Computed values

r²SCAN+D3(BJ) run on P2OS2 (C2/m) finished: theoretical direct gap E_g,dir = 1.489 eV
r2SCAN run on orthorhombic Zr7Sc (Immm) finished: unit cell dimension a = 3.170 Å, unit-cell parameter b = 9.915 Å, c-axis lattice parameter = 11.97 Å, mass density = 6.032 g/cc, mean NN distance = 3.008 Å
PBEsol run on Pd2AgCu2In (P-6m2), on the lattice of Ni2AgCu2In finished: reflectance at 589 nm = 70.05 %, n(589 nm) = 1.569, k at 589 nm = 3.789, n(193 nm) = 1.463, k at 193 nm = 1.583
BEEF-vdW run on tetragonal Sn4Ag3LiBa2 (P-4m2) finished: density of electronic states g(E) within roughly 0.2 eV on either side of the Fermi level = 0.598 states/eV per atom
PET-OMat-S (machine-learned potential) run on Mo2IrAg2Pt3 (Pmm2) finished: bulk modulus B = 214 GPa
OFR2 run on orthorhombic Cr2O (Pbcn), in the unit cell of Cr2N finished: density of electronic states g(E) within roughly 0.4 eV on either side of the Fermi level = 1.131 states/eV per atom
HSE06 run on Cu2HgSiS2TeSe (P1), -3% biaxial strain in the (001) plane finished: volume = 21.8 Å³ per atom
PET-OMAD-S (machine-learned potential) run on Ca2Zn4S5Te (P3) finished: minimum optical phonon frequency ω_min at the Γ point (imaginary modes negative) = 58.13 1/cm
PBEsol run on B2 InPd finished: density of electronic states g(E) within roughly 0.2 eV on either side of the Fermi level = 0.343 states/eV per atom, mean Fermi speed = 10.10 10⁵ m/s
HSE06 run on MgZrCuRh (P-42m) finished: theoretical band gap E_g = 0.00 eV
r2SCAN run on BaCr2O5 (Pmmn), +3% uniaxial strain along [001] finished: magnetization M = 0.00 μ_B/atom
PBEsol+DMFT run on IrMn3Ag2 (Pm), -3% biaxial strain in the (001) plane finished: theoretical band gap E_g = 0.00 eV
PET-OMat-S (machine-learned potential) run on tetragonal In2Zr6N (P4/mmm) finished: heat of formation = -0.62 eV per atom
PBEsol run on Hf4Mo (R-3m) finished: volume = 20.0 Å³ per atom
r2SCAN run on tetragonal FeZrC2 (P4/nmm) (remark: doubtful: a missing or small moment may come from starting with too little spin, or none) finished: heat of formation = -0.32 eV per atom
HSE06@PBE run on Sb2O3 (Pccn) finished: theoretical direct gap E_g,dir = 2.792 eV [experiment: optical gap = 3.32 eV (taking the transition as direct, at an unstated temperature, by diffuse reflectance, on a powder)]
r2SCAN run on Ir2CuAl4 (R-3m) finished: density of electronic states g(E) within roughly 0.2 eV on either side of the Fermi level = 0.235 states/eV per atom
r2SCAN run on tetragonal Al2IrCoBe8 (P-4m2), [100] axis strained by +1%, remaining dimensions unchanged finished: theoretical direct gap E_g,dir = 0.647 eV
AM05 run on tetragonal SnCd4Te5 (I4/mmm) finished: density of electronic states g(E) within roughly 0.2 eV on either side of the Fermi level = 0.311 states/eV per atom
PBEsol run on orthorhombic Ga2ZnLa (Cmcm) finished: mass density = 7.069 g/cc, mean NN distance = 2.714 Å, unit cell dimension a = 4.499 Å, unit-cell parameter b = 10.61 Å, c-axis lattice parameter = 6.766 Å, average distance from the La site to its 17 nearest neighbors = 3.367 Å
PBEsol run on SrGaSiH (P3m1) finished: minimum optical phonon frequency ω_min at the Γ point (imaginary modes negative) = 130.6 1/cm
PBEsol run on Li9NTe3 (Pm-3m) finished: volume = 16.9 Å³ per atom
PBEsol run on Cd3Hg2ZnSe6 (P3m1) finished: volume = 27.4 Å³ per atom
PET-OMat-S (machine-learned potential) run on rhombohedral Zn5CdS4Te2 (R3) finished: C44 = 19.27 GPa, ν_VRH = 0.312, speed of sound (longitudinal, polycrystalline) = 4.303 km/s, v_t (polycrystal) = 2.251 km/s, Debye temperature from elastic wave velocities = 259.5 K